Simulation summary

* Ac<sub>3</sub>LuO<sub>4</sub>Se<sub>2</sub> (Cm): r2SCAN mean electronic dielectric constant ε<sub>∞</sub> 4.896, long-wavelength index of refraction (isotropic average) 2.213
* Na<sub>5</sub>CuO<sub>4</sub> (C2/m): r²SCAN+D3(BJ) (remark: doubtful) mean electronic dielectric constant ε<sub>∞</sub> 3.584, long-wavelength index of refraction (isotropic average) 1.893
* AgGaS2 (R3m): PBEsol (remark: doubtful) mean electronic dielectric constant ε<sub>∞</sub> 9.890, long-wavelength index of refraction (isotropic average) 3.145; vs measured: AgGaS2 (I-42d): electronic permittivity 5.7 (optical reflectivity); AgGaS2 (chalcopyrite, I-42d): refractive index 2.4
* Cs<sub>3</sub>RbAu<sub>2</sub>P<sub>2</sub> (Pm): r2SCAN (remark: doubtful) mean electronic dielectric constant ε<sub>∞</sub> 6.179, long-wavelength index of refraction (isotropic average) 2.486
* PdF4 (Fdd2), +2.4% biaxial strain in the (001) plane, other dimensions held: r2SCAN (remark: doubtful) mean electronic dielectric constant ε<sub>∞</sub> 3.965, long-wavelength index of refraction (isotropic average) 1.991
* CdAlInSeTe<sub>3</sub> (P1): PBEsol (remark: doubtful) mean electronic dielectric constant ε<sub>∞</sub> 9.109, long-wavelength index of refraction (isotropic average) 3.018
* Ca2SnF8 (C2/m): r2SCAN mean electronic dielectric constant ε<sub>∞</sub> 2.166, long-wavelength index of refraction (isotropic average) 1.472
* YCd<sub>2</sub>AsO<sub>6</sub> (R3): GAM mean electronic dielectric constant ε<sub>∞</sub> 4.452, long-wavelength index of refraction (isotropic average) 2.110, birefringence n<sub>∥</sub> − n<sub>⊥</sub> relative to the optic axis -0.055
* MgCd<sub>2</sub>ZnSe<sub>4</sub> (Pm), under an applied pressure of 0.5 GPa: PBEsol (remark: doubtful) mean electronic dielectric constant ε<sub>∞</sub> 6.668, long-wavelength index of refraction (isotropic average) 2.582
* Ga<sub>5</sub>PAs<sub>4</sub> (I-4m2): PBEsol (remark: doubtful) mean electronic dielectric constant ε<sub>∞</sub> 13.22, directionally averaged lattice thermal conductivity κ<sub>L</sub> at 300 K 27.99 W/m·K, phonon thermal conductivity κ<sub>ph</sub> in the plane normal to c at 300 K 31.32 W/m·K, average lattice thermal conductivity of the isotopically pure crystal at 300 K 28.46 W/m·K, long-wavelength index of refraction (isotropic average) 3.636; vs measured: GaP0.2As0.8 (alloy, F-43m): thermal conductivity 0.2 W/(cm K), or 20 W/(m K) (polycrystal, 273 K, Te-, Se- or Si-doped, n = 2-4e18 cm-3)
* BaSe<sub>2</sub>S (P-42<sub>1</sub>m): PBEsol (remark: doubtful) mean electronic dielectric constant ε<sub>∞</sub> 7.997, long-wavelength index of refraction (isotropic average) 2.828
* Be3CdSe2Te2 (Fmm2): PBEsol+D3(BJ) mean electronic dielectric constant ε<sub>∞</sub> 7.361, long-wavelength index of refraction (isotropic average) 2.713
* La<sub>4</sub>O<sub>2</sub>Te<sub>3</sub>S (Cm): r2SCAN (remark: doubtful) mean electronic dielectric constant ε<sub>∞</sub> 7.325, long-wavelength index of refraction (isotropic average) 2.706
* CsRbLiAlH<sub>6</sub> (P3m1): LDA mean electronic dielectric constant ε<sub>∞</sub> 3.443, long-wavelength index of refraction (isotropic average) 1.855, birefringence n<sub>∥</sub> − n<sub>⊥</sub> relative to the optic axis 0.029
* thallium hexafluorophosphate (TlPF<sub>6</sub>) (R-3m), +1.6% biaxial strain parallel to (0001): PBEsol mean electronic dielectric constant ε<sub>∞</sub> 2.233, long-wavelength index of refraction (isotropic average) 1.494, birefringence n<sub>∥</sub> − n<sub>⊥</sub> relative to the optic axis 0.049, frequency of the lowest Γ-point optical mode (negative values denote imaginary frequencies) 25.25 1/cm
* Mg<sub>2</sub>Sn<sub>2</sub>Se<sub>3</sub>Te (Cm), under biaxial strain of -3% in the (100) plane, other dimensions fixed: r2SCAN (remark: doubtful) mean electronic dielectric constant ε<sub>∞</sub> 15.55, long-wavelength index of refraction (isotropic average) 3.943